At the r²SCAN+D3(BJ) level, NbMo3SSe7 (Pm, #6) shows a volume per atom of 20.5 Å^3/atom.

At the PBEsol level, CsKTeSe (P3m1, #156) (+1.2% uniaxial strain parallel to [11-20]) shows a volume per atom of 42.0 Å^3/atom.

According to HSE06+D3(BJ), C6H12O2 (P-1) has a volume per atom of 8.6 Å^3/atom. As measured, it has a volume of 8.85 Å³/atom (150 K, diffraction).

At the PBEsol level, wurtzite MgSe (-0.75% uniaxial strain parallel to [1-100]) shows a volume per atom of 26.1 Å^3/atom.

At the PET-OMAD-S (machine-learned potential) level, intermetallic NbMo (Pm-3m, #221) (-3% uniaxial strain parallel to [110]) shows a volume per atom of 16.2 Å^3/atom.

At the HSE12 level, the rubidium calcium mercury fluoride Rb2CaHgF6 (Fm-3m, #225) shows a volume per atom of 18.5 Å^3/atom.

At the r2SCAN level, cubic Hf3N4 (-2.4% uniaxial strain parallel to [111]) shows a volume per atom of 10.7 Å^3/atom. Experiment gives unstrained Hf3N4 (I-43d) a volume of 10.75 Å³/atom (diffraction).

According to r²SCAN+D3(BJ), 6R-TaSe2 has a volume per atom of 21.9 Å^3/atom. Measurements on TaSe2 (P63/mmc) find a volume of 21.67 Å³/atom (diffraction).

At the BLYP level, Y2AsBi (P4/mmm, #123) shows a volume per atom of 29.7 Å^3/atom.

According to PBEsol, the yttrium indium carbide YIn3C3 (P63/mmc, #194) has a volume per atom of 16.0 Å^3/atom.

At the PBEsol level, Pt4PdNi5 (P4/mmm) shows a volume per atom of 12.8 Å^3/atom.

At the PBEsol level, Hf3ZrC2S2 (P-6m2, #187) (P-6m2 ordering, 15% unlike pairs) shows a volume per atom of 14.6 Å^3/atom.

At the r²SCAN+D3(BJ) level, C4F6 (R-3m, #166) shows a volume per atom of 13.6 Å^3/atom.

At the r2SCAN level, Ca3HfRh8 (P3m1) shows a volume per atom of 17.1 Å^3/atom.

According to LAK, intermetallic YPd2Pb2 (I4/mmm, #139) (remark: doubtful: it relaxed to a cell whose proportions differ from the given one's by over 8%) has a volume per atom of 25.3 Å^3/atom.

At the r2SCAN level, TiMoRu2 (P4/mmm) (-1.6% biaxial strain in the (100) plane) shows a volume per atom of 14.3 Å^3/atom.

According to PBEsol, Ta4Nb5 (P-3m1) has a volume per atom of 17.6 Å^3/atom.

According to r2SCAN, HfTiPd4 (P42/mmc) has a volume per atom of 16.0 Å^3/atom.

According to PET-OMAD-S (machine-learned potential), the cobalt nickel vanadium antimonide CoNiV2Sb4 (P-3m1, #164) has a volume per atom of 17.7 Å^3/atom.

According to r2SCAN, ScInGaNiO6 (R3) has a volume per atom of 10.7 Å^3/atom.

At the LDA level, the magnesium cadmium mercury sulfide MgCd2HgS4 (P3m1, #156) shows a volume per atom of 23.5 Å^3/atom.

At the PBEsol level, LaTaSbO6 (P312) shows a volume per atom of 14.4 Å^3/atom.

According to HSE06, intermetallic HfTiAg10 (I4/mmm, #139) (-0.5% uniaxial strain parallel to [001]) has a volume per atom of 17.9 Å^3/atom.

At the r2SCAN level, BeCaTe2 (I-42d) shows a volume per atom of 28.9 Å^3/atom.

At the HSE06 level, the cadmium mercury sulfide CdHgS2 (R3m, #160) shows a volume per atom of 25.7 Å^3/atom.

At the r2SCAN level, the lithium calcium yttrium sulfide Li2CaY3S6 (C2/m, #12) shows a volume per atom of 21.0 Å^3/atom.

At the PET-OMAD-S (machine-learned potential) level, TiSSe (C2, #5) (ordered C2 structure) shows a volume per atom of 25.7 Å^3/atom.

At the r2SCAN level, Li3Cu3P2S8 (P1, #1) shows a volume per atom of 18.2 Å^3/atom.

According to r2SCAN, Zn7S5Se2 (R-3m) (at 4 GPa) has a volume per atom of 16.3 Å^3/atom.

At the MACE-MPA-0 (machine-learned potential) level, intermetallic Ti6CoPt (I4/mmm, #139) (-1% equibiaxial strain in (001)) shows a volume per atom of 15.8 Å^3/atom.

According to PET-OMat-S (machine-learned potential), the magnesium zinc germanide MgZnGe (P63/mmc, #194) has a volume per atom of 19.0 Å^3/atom.

At the r2SCAN level, intermetallic Hf2Zr4RuSn2 (Amm2, #38) shows a volume per atom of 21.6 Å^3/atom.